Simulation summary

As measured, Hf2InC (P63/mmc) has a resistivity of 55 μΩ cm (211 MAX phase, 300 K) and a resistivity of 20 μΩ cm (polycrystal, 295 K). When hafnium indium carbide MAX phase is calculated with r2SCAN meta-GGA, the e-ph resistivity at 300 K (I ∥ ab) is 9.130 micro-ohm cm, the c-axis electron-phonon resistivity at 300 K is 45.06 micro-ohm cm, the dimensionless electron–phonon coupling λ$_{el}$-ph is 0.173 and the electron mean free path at 300 K is 16.34 nm.
We ran r2SCAN meta-GGA on MoTa$_{3}$Si$_{2}$C$_{2}$ (P3m1) and found that its e-ph resistivity at 300 K (I ∥ ab) is 31.41 micro-ohm cm, its c-axis electron-phonon resistivity at 300 K is 33.90 micro-ohm cm, its dimensionless electron–phonon coupling λ$_{el}$-ph is 0.451 and its electron mean free path at 300 K is 6.240 nm.
Measurements on Hf2Ge (I4/mcm) find a resistivity of 40 μΩ cm (polycrystal, 293 K, four-probe). When Hf2Ge (I4/mcm) is calculated with r2SCAN meta-GGA, the e-ph resistivity at 300 K (I ∥ ab) is 35.38 micro-ohm cm, the c-axis electron-phonon resistivity at 300 K is 13.41 micro-ohm cm and the electron mean free path at 300 K is 9.472 nm.
When Lu$_{4}$CS$_{3}$ (I4/mmm) is calculated with r2SCAN meta-GGA, the e-ph resistivity at 300 K (I ∥ ab) is 21.61 micro-ohm cm, the c-axis electron-phonon resistivity at 300 K is 28.82 micro-ohm cm, the dimensionless electron–phonon coupling λ$_{el}$-ph is 0.461 and the electron mean free path at 300 K is 7.016 nm.
When AlZn$_{2}$CaSi (I$\bar{4}$m2) is calculated with r2SCAN meta-GGA, the e-ph resistivity at 300 K (I ∥ ab) is 7.833 micro-ohm cm, the c-axis electron-phonon resistivity at 300 K is 71.99 micro-ohm cm, the dimensionless electron–phonon coupling λ$_{el}$-ph is 0.236 and the electron mean free path at 300 K is 19.26 nm.
We ran r2SCAN meta-GGA on RuB (I41md) and found that its e-ph resistivity at 300 K (I ∥ ab) is 26.77 micro-ohm cm, its c-axis electron-phonon resistivity at 300 K is 34.41 micro-ohm cm, its dimensionless electron–phonon coupling λ$_{el}$-ph is 0.578 and its electron mean free path at 300 K is 4.010 nm.
When MoP (molybdenum phosphide) (P$\bar{6}$m2) is calculated with DFT (PBEsol), the e-ph resistivity at 300 K (I ∥ ab) is 11.42 micro-ohm cm, the c-axis electron-phonon resistivity at 300 K is 8.330 micro-ohm cm, the dimensionless electron–phonon coupling λ$_{el}$-ph is 0.268, the electron mean free path at 300 K is 11.23 nm and the lowest q = 0 optical phonon frequency ν$_{opt}$ (minus sign if imaginary) is 411.2 cm⁻¹.
We ran r2SCAN meta-GGA on Cu$_{2}$RhBa (R$\bar{3}$m) and found that its e-ph resistivity at 300 K (I ∥ ab) is 11.55 micro-ohm cm, its c-axis electron-phonon resistivity at 300 K is 50.22 micro-ohm cm, its dimensionless electron–phonon coupling λ$_{el}$-ph is 0.239 and its electron mean free path at 300 K is 11.54 nm.
We ran r2SCAN meta-GGA on La$_{3}$Sb$_{2}$Se (P$\bar{3}$m1) and found that its e-ph resistivity at 300 K (I ∥ ab) is 31.88 micro-ohm cm, its c-axis electron-phonon resistivity at 300 K is 41.45 micro-ohm cm, its dimensionless electron–phonon coupling λ$_{el}$-ph is 0.240 and its electron mean free path at 300 K is 8.941 nm.
We ran DFT (PBEsol) on GaMoW (I4mm) and found that its e-ph resistivity at 300 K (I ∥ ab) is 73.27 micro-ohm cm, its c-axis electron-phonon resistivity at 300 K is 44.06 micro-ohm cm, its dimensionless electron–phonon coupling λ$_{el}$-ph is 1.547 and its electron mean free path at 300 K is 2.244 nm.
We ran r2SCAN meta-GGA on Au$_{3}$Ni (I4/mmm) and found that its e-ph resistivity at 300 K (I ∥ ab) is 3.714 micro-ohm cm, its c-axis electron-phonon resistivity at 300 K is 3.005 micro-ohm cm, its dimensionless electron–phonon coupling λ$_{el}$-ph is 0.127 and its electron mean free path at 300 K is 29.25 nm.
We ran DFT (PBEsol) on Ni$_{2}$PtSi (I4/mcm) and found that its e-ph resistivity at 300 K (I ∥ ab) is 15.89 micro-ohm cm, its c-axis electron-phonon resistivity at 300 K is 29.86 micro-ohm cm, its dimensionless electron–phonon coupling λ$_{el}$-ph is 0.084 and its electron mean free path at 300 K is 16.53 nm.
We ran r2SCAN meta-GGA on CuNi$_{2}$Hf (I$\bar{4}$m2) and found that its e-ph resistivity at 300 K (I ∥ ab) is 6.290 micro-ohm cm, its c-axis electron-phonon resistivity at 300 K is 12.81 micro-ohm cm, its dimensionless electron–phonon coupling λ$_{el}$-ph is 0.131 and its electron mean free path at 300 K is 20.76 nm.
We ran DFT (PBEsol) on AlInLaGe$_{2}$ (P3m1) (on the lattice of SrInAlGe2) and found that its e-ph resistivity at 300 K (I ∥ ab) is 39.16 micro-ohm cm, its c-axis electron-phonon resistivity at 300 K is 85.40 micro-ohm cm, its dimensionless electron–phonon coupling λ$_{el}$-ph is 0.602 and its electron mean free path at 300 K is 4.028 nm.
We ran r2SCAN meta-GGA on Sc6Al2CN (Fm-3m) (+1.2% uniaxial strain along [111]) and found that its e-ph resistivity at 300 K (I ∥ ab) is 22.31 micro-ohm cm, its c-axis electron-phonon resistivity at 300 K is 22.14 micro-ohm cm, its dimensionless electron–phonon coupling λ$_{el}$-ph is 0.105 and its electron mean free path at 300 K is 14.37 nm.
When Pt$_{6}$CaB$_{2}$ (P6/mmm) is calculated with DFT (PBEsol), the e-ph resistivity at 300 K (I ∥ ab) is 8.081 micro-ohm cm, the c-axis electron-phonon resistivity at 300 K is 6.871 micro-ohm cm, the dimensionless electron–phonon coupling λ$_{el}$-ph is 0.200 and the electron mean free path at 300 K is 18.62 nm.
We ran r2SCAN meta-GGA on Y3C2 (P-3m1) (remark: doubtful) and found that its e-ph resistivity at 300 K (I ∥ ab) is 27.88 micro-ohm cm, its c-axis electron-phonon resistivity at 300 K is 293.6 micro-ohm cm, its dimensionless electron–phonon coupling λ$_{el}$-ph is 0.165 and its electron mean free path at 300 K is 10.22 nm.
We ran r2SCAN meta-GGA on HfZrCN (I$\bar{4}$m2) and found that its e-ph resistivity at 300 K (I ∥ ab) is 11.20 micro-ohm cm, its c-axis electron-phonon resistivity at 300 K is 17.94 micro-ohm cm, its dimensionless electron–phonon coupling λ$_{el}$-ph is 0.423 and its electron mean free path at 300 K is 9.905 nm.
When Rh$_{3}$Cu (P4/mmm) (on the lattice of IrRh3) is calculated with r2SCAN meta-GGA, the e-ph resistivity at 300 K (I ∥ ab) is 7.255 micro-ohm cm, the c-axis electron-phonon resistivity at 300 K is 8.924 micro-ohm cm, the dimensionless electron–phonon coupling λ$_{el}$-ph is 0.256 and the electron mean free path at 300 K is 8.712 nm.
We ran r2SCAN meta-GGA on Ta$_{3}$NbCN$_{3}$ (P3m1) and found that its e-ph resistivity at 300 K (I ∥ ab) is 16.58 micro-ohm cm, its c-axis electron-phonon resistivity at 300 K is 177.9 micro-ohm cm, its dimensionless electron–phonon coupling λ$_{el}$-ph is 0.258 and its electron mean free path at 300 K is 7.910 nm.
We ran r2SCAN meta-GGA on Ga$_{3}$PdBa (I4mm) and found that its e-ph resistivity at 300 K (I ∥ ab) is 20.36 micro-ohm cm, its c-axis electron-phonon resistivity at 300 K is 33.35 micro-ohm cm, its dimensionless electron–phonon coupling λ$_{el}$-ph is 0.551 and its electron mean free path at 300 K is 6.517 nm.
When Au$_{5}$SiSb (P4/mmm) is calculated with r2SCAN meta-GGA, the e-ph resistivity at 300 K (I ∥ ab) is 20.91 micro-ohm cm, the c-axis electron-phonon resistivity at 300 K is 51.30 micro-ohm cm, the dimensionless electron–phonon coupling λ$_{el}$-ph is 0.612 and the electron mean free path at 300 K is 6.419 nm.
When Ni$_{3}$Ti$_{3}$GeSi$_{2}$ (P$\bar{6}$2m) (on the lattice of Ti3Pd3GeSi2) is calculated with DFT (PBEsol) (remark: doubtful), the e-ph resistivity at 300 K (I ∥ ab) is 261.0 micro-ohm cm, the c-axis electron-phonon resistivity at 300 K is 121.9 micro-ohm cm, the dimensionless electron–phonon coupling λ$_{el}$-ph is 0.510 and the electron mean free path at 300 K is 1.732 nm.
When TiHfNS (P$\bar{3}$m1) is calculated with r2SCAN meta-GGA, the e-ph resistivity at 300 K (I ∥ ab) is 23.77 micro-ohm cm, the c-axis electron-phonon resistivity at 300 K is 63.24 micro-ohm cm, the dimensionless electron–phonon coupling λ$_{el}$-ph is 0.563 and the electron mean free path at 300 K is 4.451 nm.